Calculated properties

Crystal & Space group & Case & measured & Method & MLIP-BTE ⟨κ$_{lat}$⟩ at 300 K [W m-1 K-1] & Maximum directional lattice thermal conductivity κ$_{lat}$ at T = 300 K (BTE with MLIP force constants) [W m-1 K-1] & Lattice thermal conductivity along the least conductive direction at 300 K (BTE, machine-learned potential) [W m-1 K-1] & Lattice thermal conductivity anisotropy ratio κ$_{max}$/κ$_{min}$ at 300 K (BTE, machine-learned potential) & Average isotopically pure lattice thermal conductivity at 300 K (BTE, machine-learning potential) [W m-1 K-1] & MLIP-BTE average phonon linewidth normalized by frequency at 300 K [%] \\
\hline
NiMgO$_2$ & #146 & temperature: 300 & - & Boltzmann equation in PET-OMat, on a structure that the potential relaxed and DFT didn't & 13.13 & 14.01 & 12.69 & 1.10 & 13.23 & 1.37 \\
barium magnesium tantalum oxide (Ba$_3$MgTa$_2$O$_9$) & #164 & temperature: 300 & - & Boltzmann equation in PET-MAD, on a structure that the potential relaxed and DFT didn't & 6.34 & 6.46 & 6.10 & 1.06 & 6.43 & 1.57 \\
GaInAg$_2$Te$_4$ & #121 & temperature: 300 & - & Boltzmann equation in PET-MAD, on a structure that the potential relaxed and DFT didn't & 2.23 & 2.34 & 1.99 & 1.18 & 2.24 & 3.30 \\
Cd$_4$SiAs$_4$ & #4 & temperature: 300 & - & Boltzmann equation in PET-MAD, on a structure that the potential relaxed and DFT didn't & 0.28 & 0.31 & 0.24 & 1.28 & 0.28 & 7.89 \\
GeSiO4 & Cmmm & temperature: 300 & - & Boltzmann equation in PET-MAD, on a structure that the potential relaxed and DFT didn't & 49.30 & 63.33 & 36.60 & 1.73 & 51.64 & 0.71 \\
lithium calcium orthosilicate (Li$_2$CaSiO$_4$) & #121 & temperature: 300 & - & Boltzmann equation in PET-MAD, on a structure that the potential relaxed and DFT didn't & 7.45 & 8.49 & 5.37 & 1.58 & 7.59 & 1.89 \\
AgSi$_2$P$_3$ & #9 & temperature: 300 & - & Boltzmann equation in PET-MAD, on a structure that the potential relaxed and DFT didn't & 4.24 & 5.66 & 2.89 & 1.96 & 4.27 & 1.40 \\
Sn$_6$Cu$_6$Pb$_3$Ba$_9$Sb$_2$S$_{32}$ & #146 & temperature: 300 & - & Boltzmann equation in PET-MAD, on a structure that the potential relaxed and DFT didn't & 0.46 & 0.47 & 0.45 & 1.05 & 0.46 & 5.16 \\
magnesium molybdate (MgMoO$_4$) & #14 & temperature: 300 & - & Boltzmann equation in PET-MAD, on a structure that the potential relaxed and DFT didn't & 0.86 & 0.92 & 0.79 & 1.16 & 0.87 & 7.51 \\
Al$_{10}$ZnO$_{16}$ & #160 & temperature: 300, grain: 20 & - & Boltzmann equation in PET-MAD, on a structure that the potential relaxed and DFT didn't & 19.12 & 20.95 & 15.46 & 1.36 & 19.44 & 0.83 \\
Sn$_2$TiO$_6$ & #136 & temperature: 300 & - & Boltzmann equation in PET-MAD, on a structure that the potential relaxed and DFT didn't & 19.00 & 19.82 & 18.58 & 1.07 & 19.49 & 1.30 \\
BeZnTe$_2$ & #115 & temperature: 300 & - & Boltzmann equation in PET-MAD, on a structure that the potential relaxed and DFT didn't & 18.33 & 21.14 & 12.71 & 1.66 & 19.93 & 0.66 \\
Ca2SF2 & P-3m1 & temperature: 300 & - & Boltzmann equation in PET-MAD, on a structure that the potential relaxed and DFT didn't & 5.70 & 6.35 & 5.38 & 1.18 & 5.74 & 2.33 \\
Ta$_4$Pb$_3$O$_{13}$ & #160 & temperature: 300 & - & Boltzmann equation in PET-MAD, on a structure that the potential relaxed and DFT didn't & 2.13 & 2.25 & 2.07 & 1.08 & 2.13 & 3.86 \\
AgCuInGaTe4 & I-4 & temperature: 300 & - & Boltzmann equation in PET-MAD, on a structure that the potential relaxed and DFT didn't & 3.52 & 3.61 & 3.35 & 1.08 & 3.55 & 2.10 \\
lithium digermanate (Li$_2$Ge$_2$O$_5$) & #44 & temperature: 300 & - & Boltzmann equation in PET-MAD, on a structure that the potential relaxed and DFT didn't & 24.15 & 52.78 & 7.80 & 6.77 & 25.34 & 1.07 \\
CdLiSb & #61 & temperature: 300 & CdLiSb (F-43m): thermal conductivity 3.2 W/(m K) (polycrystal, 303 K, less the electrons' part, laser flash) & Boltzmann equation in PET-MAD, on a structure that the potential relaxed and DFT didn't & 1.14 & 1.34 & 0.99 & 1.35 & 1.14 & 7.30 \\
LiGeAsO5 & P-1 & temperature: 300 & - & Boltzmann equation in PET-MAD, on a structure that the potential relaxed and DFT didn't & 18.98 & 27.06 & 5.22 & 5.19 & 19.22 & 1.53 \\
Sn$_4$AlInNa$_2$ & #4 & temperature: 300 & - & Boltzmann equation in PET-MAD, on a structure that the potential relaxed and DFT didn't & 0.65 & 0.74 & 0.56 & 1.32 & 0.65 & 4.46 \\
Hf$_2$NaCs$_3$O$_6$ & #46 & temperature: 300 & - & Boltzmann equation in PET-MAD, on a structure that the potential relaxed and DFT didn't & 0.78 & 1.36 & 0.43 & 3.18 & 0.79 & 4.80 \\
LiK$_2$AsO$_4$ & #61 & temperature: 300 & - & Boltzmann equation in PET-MAD, on a structure that the potential relaxed and DFT didn't & 0.67 & 0.69 & 0.65 & 1.05 & 0.68 & 7.70 \\
Ge2ON2 & P63/m & temperature: 300 & - & Boltzmann equation in PET-MAD, on a structure that the potential relaxed and DFT didn't & 20.89 & 48.07 & 7.29 & 6.59 & 22.28 & 0.50 \\
niningerite (magnesium sulphide) & - & temperature: 300, grain: 20 & - & Boltzmann equation in PET-MAD, on a structure that the potential relaxed and DFT didn't & 18.01 & 18.01 & 18.01 & 1.00 & 18.98 & 1.30 \\
AlGa$_5$Os$_2$ & #35 & temperature: 300 & - & Boltzmann equation in PET-MAD, on a structure that the potential relaxed and DFT didn't & 5.26 & 5.91 & 4.32 & 1.37 & 5.32 & 1.20 \\
CdCuAgGeTe$_4$ & #82 & temperature: 300 & - & Boltzmann equation in PET-MAD, on a structure that the potential relaxed and DFT didn't & 2.44 & 2.57 & 2.18 & 1.18 & 2.46 & 2.54 \\
Cs$_5$GeAs$_3$ & #62 & temperature: 300 & - & Boltzmann equation in PET-MAD, on a structure that the potential relaxed and DFT didn't & 0.27 & 0.35 & 0.23 & 1.55 & 0.27 & 4.77 \\
Ga$_2$CaGe$_2$As$_2$ & #166 & temperature: 300 & - & Boltzmann equation in PET-MAD, on a structure that the potential relaxed and DFT didn't & 9.12 & 9.99 & 7.37 & 1.36 & 9.35 & 0.84 \\
Sn$_2$Cu$_3$NaO$_6$ & #12 & temperature: 300, grain: 50 & - & Boltzmann equation in PET-MAD, on a structure that the potential relaxed and DFT didn't & 11.97 & 19.78 & 6.80 & 2.91 & 12.21 & 1.75 \\
copper tantalum telluride (Cu$_3$TaTe$_4$) & #215 & temperature: 300 & - & Boltzmann equation in PET-MAD, on a structure that the potential relaxed and DFT didn't & 5.83 & 5.83 & 5.83 & 1.00 & 5.91 & 1.30 \\
GaInAg$_2$Te$_2$Se$_2$ & #5 & temperature: 300 & - & Boltzmann equation in PET-MAD, on a structure that the potential relaxed and DFT didn't & 0.90 & 1.00 & 0.84 & 1.20 & 0.90 & 4.90 \\
Ga$_2$La$_2$PbBaO$_8$ & #4 & temperature: 300 & - & Boltzmann equation in PET-MAD, on a structure that the potential relaxed and DFT didn't & 1.35 & 1.53 & 1.21 & 1.27 & 1.35 & 3.81 \\
ZnMg$_2$Sb$_2$ & #142 & temperature: 300 & - & Boltzmann equation in PET-MAD, on a structure that the potential relaxed and DFT didn't & 1.29 & 1.34 & 1.17 & 1.15 & 1.29 & 2.93 \\